DFT results

Crystal; Space group; System; Functional; Remark; Result; measured
Zn₃SSe₂; Cmc2₁; (100) biaxial strain, ε = -4.5%; Stillinger-Weber (force field); -; "energy relative to the unstrained cell 38.44 meV/atom; mean in-plane stress, positive in tension -6.660 GPa"; -
CoNi2Cu; C2/m; +1% biaxial strain in the (001) plane; DFT (PBEsol); -; net magnetic moment 0.7 μB per atom; -
Mg4CBr4; I4/mmm; -; DFT (PBE); -; formation energy -0.7 eV per atom; -
GeS; P6₃/mmc; -; rVV10; -; volume 21 Å³ per atom; GeS (Pnma): volume = 20.48 Å³/atom (diffraction)
Ga₆P₅As; Pmm2; (100) biaxial strain, ε = +1.6%; DFT (PBE); -; "longest distance from P to its first shell of neighbours 2.423 Å; strain normal to the (100) plane -0.723 %"; -
NiCoO₂; R3̄m; -; DFT (PBEsol); -; "density 6.671 g/cm³; mean distance to the nearest neighbour 1.820 Å; lattice constant a 2.780 Å; lattice constant c 16.69 Å; mean distance from the Ni site to its 2 nearest neighbours 1.800 Å"; -
InAlO₃; Cc; -; HSE06@PBE; -; theoretical smallest direct gap 3.960 eV; -
Li₂Bi₂Se₃S; Imm2; -; LAK; doubtful: it includes the strain energy of another functional's geometry; formation energy -0.7 eV per atom; -
Ta₂O₅; Cmmm; +4.5% [001] uniaxial strain, lateral dimensions fixed; MS2; -; theoretical band gap 2.1 eV; unstrained Ta2O5 (phase not stated): band gap = 3.9 eV
InAl₂; I4/mmm; under an applied pressure of 4 GPa; PET-OMat-S (machine-learned potential); -; volume 19 Å³ per atom; -
SrCuP; P6₃/mmc; -; DFT (PBE); -; volume 21 Å³ per atom; -
AuZn₂; I4/mmm; -; vdW-DF-cx; -; "density of states within about 0.2 eV of the Fermi level 0.234 states/eV per atom; mean Fermi velocity 12.05 10⁵ m/s"; -